DFT results

compound, space group, system, method, remark, result, observed
CsHClF, Ima2, "(010) surface, 10.3 Å film", SevenNet-l3i5 (machine-learned potential), -, specific surface energy 0.1 J/m^2, -
tungsten molybdenum silicide W2MoSi6, "Fmmm, orthorhombic", "(110) surface plane, 7.8 Å slab", DFT (PBE), doubtful: it includes the strain energy of another functional's geometry, specific surface energy 2.6 J/m^2, -
ZrTiSi4, F222, -, DFT (PBE), -, electronic DOS in a window of about ±0.2 eV centered on the Fermi energy 0.358 states/eV per atom, -
Ruddlesden–Popper Sr3Ti2O7, "I4/mmm, tetragonal", "nitrogen on the oxygen site (site 3 of 3), 14.3% N doping", LDA+U, -, calculated maximum bandgap in the neighbourhood of the Fermi energy 1.280 eV; calculated energy of the lowest unoccupied state relative to the highest occupied state 0.000 eV, "undoped Sr3Ti2O7 (I4/mmm): band gap = 3.44 eV (powder, 295 K, diffuse reflectance)"
Zr3CN, "R-3, rhombohedral", -, PET-OMat-S (machine-learned potential), -, bulk modulus 177 GPa, -
GeBiSbSe4, "R3m, rhombohedral", "freestanding sheet, 1L nanosheet", rSCAN, doubtful, valence band maximum below the vacuum level 5.1 eV, -
AlTaO4 (aluminum orthotantalate), "C2/c, monoclinic", -, DFT (PBEsol), -, minimum nearest-neighbour distance 1.823 Å, -
MgZnCl4, C2/m, -, PBE+D3(BJ), -, calculated bandgap 4.4 eV, -